DFT results

1. LaOI [P4/nmm]: an estimate of Ce³⁺'s light (PBEsol ΔSCF and a learned potential's force constants, scaled to measurement) estimated photon energy of 5d → 4f emission from trivalent cerium 3.15 eV
2. tetragonal Sr3AlO4F [I4/mcm]: an estimate of Ce³⁺'s light (r²SCAN+U ΔSCF and a learned potential's force constants, scaled to measurement) estimated photon energy of 5d → 4f emission from trivalent cerium 3.20 eV
3. SrAl12O19 [P63/mmc]: an estimate of Ce³⁺'s light (PBEsol ΔSCF and a learned potential's force constants, scaled to measurement) estimated photon energy of 5d → 4f emission from trivalent cerium 4.45 eV
4. tetragonal Sr3AlHO4 [I4/mcm]: an estimate of Ce³⁺'s light (r²SCAN+U ΔSCF and a learned potential's force constants, scaled to measurement) estimated photon energy of 5d → 4f emission from trivalent cerium 3.07 eV